First-principles data

| Crystal | Space group | Case | measured | Method | Remark | Result |
|---|---|---|---|---|---|---|
| hexagonal NiLaP | #194 | - | - | r²SCAN | - | V/N 19 Å3/atom |
| cubic BeNi₂Si | #225 | - | - | r²SCAN | - | calculated band-gap energy 0.0 eV |
| LiH2PO4 | Pna21 | - | formation enthalpy = -1586.6 kJ/mol (298 K) | r²SCAN | - | formation energy per atom -2.0 eV/atom |
| orthorhombic V₁₀Ge₃Si₃ | #42 | - | - | r2SCAN+rVV10 | - | calculated band-gap energy 0.0 eV |
| cubic BiTlCs₂F₆ | #225 | - | - | the Bethe-Salpeter equation (on r2SCAN's bands) | - | BSE-calculated electron–hole binding energy of the lowest-lying spin-singlet exciton 0.479 eV; first bright exciton energy above S1 0.000 meV; total oscillator strength f_tot of the first bright exciton 2.78 per nm³; lowest bright exciton oscillator strength for optimally polarised light 2.8 per nm³ |
| half-Heusler SnPtMg | - | - | - | r²SCAN | - | minimum principal-axis plasma energy ħω_p,min 7.36 eV; flat-surface solar absorptance 24 %; −ε1/ε2 at 633 nm 3.04; reflectance R at λ = 633 nm 85 %; visible light transmittance of a film 10 nm thick 61 % |
| tetragonal GaLaSb₂ | #122 | - | - | r²SCAN | - | magnetic moment per atom 0.0 μB per atom |
| hexagonal PaB₂ | #191 | - | - | PBEsol, Reuss's bound at 300 K | - | bulk modulus in the Reuss approximation at 300 K calculated with the PBEsol functional 197 GPa |
| tetragonal CsICl | #139 | - | - | r2SCAN+rVV10 | - | lowest optical phonon frequency at Γ 21 cm^-1; maximum phonon frequency ω_max at Γ (with NAC) 193 cm^-1 |
| MgBe2P2 | P-3m1 | - | - | G₀W₀@r2SCAN | - | calculated Eg,dir − Eg (G0W0, no excitonic effects) 2.06 eV |
| Fe2PdCu | I4/mmm | - | - | r²SCAN | - | current spin polarization 52 %; lowest intraband plasma frequency over all polarization directions 6.75 eV; highest Drude plasma frequency along any direction 7.03 eV; ρ0λ 8.0 10⁻¹⁶ Ω m²; product of bulk resistivity and mean free path along the most favourable axis 7.9 10⁻¹⁶ Ω m²; worst-axis ρλ product 8.0 10⁻¹⁶ Ω m² |
| MgF6 | I4/mmm | - | - | DD-r2SCANH | - | calculated band-gap energy 9.3 eV |
| tetragonal Ir₂KSb₂ | #139 | - | - | r2SCAN+rVV10, from the optical spectrum | - | plasma frequency of the Drude term 3.28 eV |
| ferroelectric RDP (RbH₂PO₄) | - | - | - | r2SCAN+rVV10 | - | pressure coefficient of the mean refractive index 12.53 10⁻³ per GPa; stress-optical constant C_max 25.1 per TPa; highest AO figure of merit for longitudinal acoustic waves 6.71 10⁻¹⁵ s³/kg; Brillouin figure (n⁷p²/ρv)_max 145.8 10⁻⁹ m² s/kg |
| orthorhombic AlCu₃NiCa | #38 | - | - | r²SCAN | - | ρph(300 K) along the best-conducting direction (r2SCAN) 7.75 μΩ-cm; r2SCAN electrical resistivity anisotropy ratio (max/min) 2.25; phonon-limited resistivity at 77 K from the Ziman formula (r2SCAN) 1.77 μΩ-cm; temperature coefficient of the phonon-limited resistivity at 300 K in r2SCAN 0.365 % per K; Drude scattering time τ at 300 K 13.7 fs; Drude plasma frequency calculated with r2SCAN 5.61 eV |
| cubic Y₃Sb₅O₁₂ | #217 | - | - | r2SCAN+rVV10 | - | formation energy per atom -2.5 eV/atom |
| monoclinic HF₄N | #4 | - | - | r²SCAN | - | electronic contribution to the dielectric constant from r2SCAN 1.82 |
| hexagonal OsHf₃Sc₃Sb₂ | #189 | - | - | r2SCAN, from the Fermi surface | - | ⟨ħω_p⟩ 2.46 eV |
| tetragonal Zr₂Ge | #140 | - | - | r²SCAN | - | V/N 20 Å3/atom |
| perovskite TiCaO₃ | #62 | - | electronic permittivity = 6 (from n squared) | HSE06 | - | ε∞ 5.00; lowest optical phonon frequency at Γ -61 cm^-1; maximum phonon frequency ω_max at Γ (with NAC) 834 cm^-1 |
| Ba2ZrTe2S2 | I4/mmm | - | - | r2SCAN+rVV10 | - | V/N 31 Å3/atom |
| orthorhombic HfCsOF₃ | #47 | - | - | r2SCAN+rVV10 | - | formation energy per atom -3.7 eV/atom |
| Y2ScZrSb2 | P-4m2 | - | - | r²SCAN | - | formation energy per atom -1.0 eV/atom |
| Heusler InNi₂Mg | - | - | - | r2SCAN with the coupling to phonons | - | r2SCAN Sommerfeld coefficient 6.49 mJ/(mol K²) |
| monoclinic SnIn₂ZnN₄ | #7 | - | - | r²SCAN | - | largest eigenvalue of κ_lat (r2SCAN, phonon BTE, T = 300 K) 49.82 W/(m·K); Λ at κ_cum/κL = 0.5 (r2SCAN phonon BTE, 300 K) 231.3 nm; direction-averaged phonon thermal conductivity of the isotopically pure crystal at 300 K from the Boltzmann transport equation with r2SCAN 49.47 W/(m·K); four-phonon scattering rate of heat-carrying phonons normalized to their total rate at 300 K (Boltzmann equation, r2SCAN functional) 6 % |
| rhombohedral Ba₃NaSbO₆ | #167 | - | - | a calculation of effective masses (r2SCAN on HSE06's structure, without spin-orbit coupling) | - | average hole effective mass (r2SCAN) 3.31 m₀; m*_DOS,e 0.45 m₀; smallest principal value of the conduction-band effective mass tensor 0.37 m₀; electron effective mass in the heaviest direction 0.52 m₀; energy separation to the next conduction band at the CBM 0.72 eV; DOS effective mass md* for holes 6.05 m₀ |
| monoclinic BiKO₂ | #15 | - | - | r2SCAN+rVV10 | - | magnetic moment per atom 0.0 μB per atom |
| antifluorite Mg2Sn | Fm-3m | - | volume = 25.80 Å³/atom (diffraction) | HSE06 | - | V/N 26 Å3/atom |
| alpha-ReCsO₄ | #141 | - | - | HSE06 | - | calculated band-gap energy 5.9 eV |
| rhombohedral LiCN₂H | #146 | - | - | r²SCAN | without LO-TO splitting | highest phonon wavenumber at q = 0 (without LO–TO splitting) 3441 cm^-1 |
| cubic CuSrSi | #198 | - | - | r²SCAN | - | calculated band-gap energy 0.0 eV |
| monoclinic Al₂Cu₂Si₃P₇ | #5 | temperature: 1200 | - | PET-MAD, by classical dynamics | - | mean αL (300–1200 K) from uMLIP molecular dynamics 6.8 ppm/°C |